Computed values

Q: What does LDA give for the magnesium lead zinc selenide Mg2PbZnSe4 (No. 6) (remark: doubtful)?
A: The hole mass (harmonic mean over directions) is 0.409 m_e.

Q: What does vdW-DF2 give for the hafnium bismuth nitride Hf2BiN (No. 160)?
A: The formation energy is -0.60 eV per atom.

Task: estimate the PBEsol result for the indium aluminum antimonide In2AlSb3 (No. 139).
Answer: calculated band gap 0.00 eV

Q: What does PBEsol give for CuGa2SbSe2 (No. 119)?
A: The calculated band gap is 0.00 eV.

Task: estimate the vdW-DF2 result for C26H10N4S4 (No. 2) (remark: doubtful: it includes the strain energy of another functional's geometry).
Answer: formation energy -0.01 eV per atom

Q: What does DD-PBE0 give for NaAu3TiTe4 (P-43m)?
A: The calculated smallest direct gap is 1.629 eV.

In experiments on WO2 (P21/c), the volume is 11.09 Å³/atom (diffraction).
Task: estimate the r²SCAN result for rutile WO2.
Answer: volume 11.1 Å³ per atom

Q: What does sX-LDA give for the tin hafnium fluoride Sn2HfF8 (No. 12)?
A: The calculated band gap is 4.71 eV.

Q: What does r²SCAN give for HfGa12 (Fm-3m) (remark: doubtful: two programs disagree under PBEsol)?
A: The density is 5.873 g/cm³.

Task: estimate the BEEF-vdW result for the lanthanum ruthenium carbide LaRuC2 (No. 63).
Answer: density of states within about 0.2 eV of the Fermi level 0.559 states/eV per atom

Q: What does MS2 give for intermetallic TaAuGa2 (No. 123)?
A: The volume is 15.8 Å³ per atom.

Task: estimate the r²SCAN result for the tungsten silicide WSi (No. 198) (+3% uniaxial strain parallel to [111]).
Answer: density of states within about 0.2 eV of the Fermi level 0.560 states/eV per atom, energy relative to the unstrained cell 13.69 meV/atom and uniaxial stress, positive in tension 10.12 GPa